Calculated properties

| Formula | Symmetry | System | Method | Remark | Result | experiment |
|---|---|---|---|---|---|---|
| caesium tellurate (Cs$_2$TeO$_4$) | Pnma, orthorhombic | - | HSE06+D3 | - | formation energy -1.48 eV/atom | - |
| Ca$_3$AlAs$_3$ | Pnma, orthorhombic | - | r²SCAN+rVV10 | - | mass per unit volume 3.63 g/cm3; decomposition energy (negative if stable) -28 meV atom⁻¹; cohesion energy 4.07 eV/atom | - |
| NaAg$_3$Ta$_{12}$O$_{32}$ | P222, orthorhombic | - | HSE06 hybrid DFT | - | formation energy -2.65 eV/atom | - |
| BaRu$_2$O$_8$ | C2/m, monoclinic | - | r²SCAN+U | - | maximum on-site magnetic moment 0.37 μ_B; μ$_{0M}$ 0.00 T; energy of the lowest non-ferromagnetic order relative to the ferromagnetic state -6 meV per magnetic atom | - |
| scheelite holmium vanadate | - | - | r2SCAN meta-GGA | - | bulk modulus B 164 GPa | bulk modulus = 160 GPa (powder, high-pressure XRD in argon) |
| TiIrZn (0001) surface | P$\bar{3}$m1, trigonal | - | r2SCAN meta-GGA | - | WF 4.64 eV | - |
| distrontium stannate (Sr$_2$SnO$_4$) | P4$_2$/ncm, tetragonal | (001) slab | the study of adsorption in HSE06+D4 (starting from r²SCAN+rVV10's structures) | - | ΔE$_{ads}$(CO) at the HSE06-D4 level -1.01 eV | - |
| SrFe$_2$Sb$_2$O$_8$ | P2$_1$/c, monoclinic | - | r²SCAN+U | - | magnetic moment 0.00 Bohr magnetons per atom | - |
| Lu16V15O60(AsO4) | I-4m2 | - | HSE06 hybrid DFT | - | calculated energy gap including spin-orbit interaction 4.54 eV | - |
| LaIn$_2$Bi | P4/mmm, tetragonal | - | DFT (PBEsol) | - | mass per unit volume 8.72 g/cm3; decomposition energy (negative if stable) -7 meV atom⁻¹; electronic DOS g(E$_F$) 0.52 per eV per atom | - |
| Ti3Ge | I-4 | no spin | r2SCAN meta-GGA | - | atomic volume 16.7 Å³ per atom | - |
| Nd$_3$BiO$_6$ | R$\bar{3}$, rhombohedral | - | HSE06 hybrid DFT | 4f levels left out | calculated band gap 3.80 eV | - |
| Al$_7$W$_8$MoO$_{32}$ | Cm, monoclinic | - | r²SCAN+U | - | mass per unit volume 7.71 g/cm3; decomposition energy (negative if stable) 13 meV atom⁻¹ | - |
| Sr$_2$CuZn$_2$ | C2/m, monoclinic | - | r²SCAN+rVV10 | - | modulus of rigidity (G) 15 GPa; Young modulus 38 GPa | - |
| Zr$_4$GaC$_2$ | Cmcm, orthorhombic | N interstitial defect | r2SCAN meta-GGA | - | E$_{bind}$ (single N interstitial) 1.76 eV; partial atomic volume of a single added N atom 9.2 Å3; total magnetic moment of the cell with one extra N atom relative to the pristine cell 0.00 μ_B | - |
| lanthanum orthoarsenate (LaAsO$_4$) | P2$_1$/c, monoclinic | - | r²SCAN+rVV10 | - | atomic volume 12.9 Å³ per atom | - |
| Sc$_4$GeS$_3$ | I4/mmm, tetragonal | - | r2SCAN meta-GGA | - | degree of elongation of the equilibrium particle shape 1.07; flatness of the Wulff construction 1; ⟨γ⟩_Wulff 0.70 J/m2; energy of formation for a particle 5 nanometres in size -1.737 eV/atom; Wulff crystal sphericity 0.81 | - |
| NaV$_3$O$_7$ | Pnma, orthorhombic | - | r2SCAN meta-GGA | - | atomic volume 12.4 Å³ per atom | - |
| Cs$_{24}$Pr$_8$ScSb$_{15}$O$_{48}$ | P3m1, trigonal | - | a fit to the RPA's screening (on r²SCAN's bands) | - | inverse screening length 1.24 Å⁻¹ | - |
| Nd$_2$Mo$_3$O$_{12}$ | Pbcn, orthorhombic | - | r2SCAN meta-GGA | - | modulus of rigidity (G) 12 GPa; Young modulus 32 GPa | - |
| lanthanum dioxide carbonate (La$_2$O$_2$(CO$_3$)) | Ama2, orthorhombic | - | r2SCAN meta-GGA | - | formation energy -3.03 eV/atom | - |
| Ca$_{23}$ZnSn$_4$O$_{32}$ | Cmmm, orthorhombic | - | r²SCANh | - | calculated band gap 4.66 eV | - |
| CeCuSn | P63/mmc | - | r2SCAN meta-GGA | the magnetic order is undecided | maximum on-site magnetic moment 1.02 μ_B; μ$_{0M}$ 0.17 T; absolute spin polarisation at the Fermi level 43 % | saturation moment per atom = 0.3333 μB (in a saturating field, 5 K, VSM magnetisation at 80 kOe) |
| Ag$_2$Ga$_2$Te$_3$S | C2, monoclinic | Bi substitutional on Te | the study of a defect (r²SCAN+rVV10, against HSE06's band edges) | - | mid-gap defect formation energy in the most favourable chemical-potential limit 1.49 eV; ΔH$_f$ of the defect at E$_F$ = E$_{VBM}$ + E$_g$/2 on its energetically preferred site, in its most favorable growth limit 1.49 eV | - |
| GaHf3N2 | P63/mmc | (10-10) surface | r2SCAN meta-GGA | - | WF 3.31 eV | - |
| ordered Hf$_{0.25}$Ti$_{0.75}$O$_2$ | P$\bar{1}$, triclinic | - | a fit to the RPA's screening (on r²SCAN's bands) | - | inverse screening length 1.47 Å⁻¹ | - |
| Er$_3$CuSiS$_7$ (10$\bar{1}$0) surface | P6$_3$, hexagonal | - | r²SCAN+rVV10 | 4f levels left out | electron affinity (semilocal DFT) 3.78 eV; ionization energy (IE) calculated with a semilocal XC functional 5.91 eV | - |
| langasite-type calcium tantalum gallium silicate | - | - | r2SCAN meta-GGA | - | depth of the electron polaron state below the conduction band minimum 1.91 eV; self-trapping energy E$_{ST}$ for electrons 0.59 eV; electron self-trapping energy at a metal or metalloid site 0.59 eV | - |
| pyrochlore bismuth tin oxide | Fd$\bar{3}$m, cubic | - | r2SCAN meta-GGA | - | magnetic moment 0.00 Bohr magnetons per atom | - |
| K2CuSb | Cmcm | - | r²SCANh | - | formation energy -0.45 eV/atom | - |
| CaCd$_3$O$_4$ (201) surface | Cmmm, orthorhombic | - | the study of adsorption in HSE06+D4 (starting from r²SCAN's structures) | - | HSE06+D4 adsorption energy of fluorine 1.506 eV | - |
| Lu$_2$Be$_2$SiO$_7$ (001) surface | P$\bar{4}$2$_1$m, tetragonal | - | r²SCAN+rVV10 | - | ionization energy (IE) calculated with a semilocal XC functional 3.38 eV; electron affinity (semilocal DFT) -2.20 eV | - |